Task: estimate the DFT-r2SCAN result for Fe3Co (P4/mmm).
Answer: shear modulus 101 GPa and Young's modulus 258 GPa

Q: What does DFT-r2SCAN give for the (1 3 1) facet of monoclinic Y3C2 (C2/m, No. 12)?
A: The surface energy is 0.98 J/m2.

Task: estimate the DFT-r2SCAN result for triclinic Li4MnFe3B4O12 (P1, No. 1).
Answer: energy of formation -2.17 eV/atom

Task: estimate the r2SCAN+U result for monoclinic Mn3Ca2O8 (C2/m, No. 12).
Answer: volume 11.5 Å³/atom
As measured, it has a volume of 11.53 Å³/atom (diffraction).

Q: What does r2SCAN+rVV10 give for rhombohedral Sb2TeSe2 (R-3m, No. 166)?
A: The bulk modulus is 34 GPa.

Q: What does DFT-r2SCAN give for Sr2SiO4 (P-3m1)?
A: The net moment is 0.00 μB/atom.

Task: estimate the r2SCAN+U result for monoclinic CrCoRbF6 (C2/m, No. 12).
Answer: largest atomic moment 2.63 μB, magnetisation 0.00 T and lead of parallel spins over the best other order -7 meV per magnetic atom

Task: estimate the r2SCAN+rVV10 result for the (1 0 0) facet of orthorhombic Cd3MgTe4 (Amm2, No. 38).
Answer: surface energy 0.40 J/m2